MgNi3C (Pm-3m) was studied in DFT-r2SCAN, where its density equals 6.51 g/cm³, its energy above competing phases equals 53 meV/atom, its cohesive energy equals 4.77 eV/atom and its states at Fermi level equals 0.96 per eV per atom.

Within r2SCAN+rVV10, Ca₄ZnInS₄ (I4/mmm, tetragonal) is found to have a formation energy of -1.8 eV/atom.

Within DFT-r2SCAN, Fe₂CoRh (Fm3̄m, cubic) is found to have a density of 9.06 g/cm³, an energy above competing phases of 33 meV/atom, a cohesive energy of 5.07 eV/atom and a states at Fermi level of 0.63 per eV per atom.

CsRbFe₂Te₄ (P2/c, monoclinic) was studied in r2SCAN linear response, mean field, where its mean-field Néel temperature by linear response equals 1464 K.

Within r2SCAN+rVV10, BaAg₂SiS₄ (I4̄2m, tetragonal) is found to have a density of 4.67 g/cm³, an energy above competing phases of -25 meV/atom and a cohesive energy of 4.28 eV/atom.

Within r2SCAN+U, K₄ScCr₂F₁₂ (Cm, monoclinic) is found to have a formation energy of -3.3 eV/atom.

Within DFT-HSE06, K₃Ag(CN)₃ (P1̄, triclinic) is found to have a calculated band gap of 3.1 eV.

Within DFT-PBE, SiC (Cmc2₁, orthorhombic) is found to have a volume of 11 Å³/atom. Measurements on SiC (R3m) find a volume of 10.34 Å³/atom (diffraction).